DFT results

monoclinic Al2 Ga1 Mg2(0 0 1) slab [No. 10], 20.7 Å film by DFT-HSE06 → theoretical electronic band gap 0.0 eV
monoclinic As3 La8 P1 Se4 [No. 5] by DFT-HSE06 → theoretical electronic band gap 0.0 eV
Bi1 In1 Sn1, (100)-oriented film, about 9 Å thick by vdW-DF → theoretical electronic band gap 0.0 eV
SrPtAs [P-6m2], (11-20) surface, 6.4 Å film by DFT-PBEsol → theoretical electronic band gap 0.0 eV [experimental value: bulk SrPtAs (P63/mmc): band gap = 0 eV (a metal, no gap)]
trigonal C1 Ge2 Si3(112̄0) slab [No. 156], 5.5 Å film by rev-vdW-DF2 → theoretical electronic band gap 0.0 eV
MnRu5 [P2/m] by DFT-PBEsol → theoretical electronic band gap 0.0 eV
BaRu2BP [I4mm], (100) surface, 6.0 Å film by DFT-HSE06 → theoretical electronic band gap 0.0 eV
orthorhombic As2 Ca2 P1 Sr1 [No. 38] by DFT-HSE06 → theoretical electronic band gap 0.6 eV
orthorhombic Cu2 In1 Pd3(0 1 0) slab [No. 65], 12.3 Å film by DFT-HSE06 → theoretical electronic band gap 0.0 eV
tetragonal Hg2 Te3 Zn1(1 0 0) slab [No. 119], 4.5 Å film by DFT-HSE06 → theoretical electronic band gap 2.1 eV
tetragonal Ag1 Au1 Mn1(1 1 0) slab [No. 107], 7.1 Å film by DFT-PBEsol → theoretical electronic band gap 0.0 eV
NaAl2TaO6 [R-3] by GW (G0W0 from HSE06) → theoretical electronic band gap 7.2 eV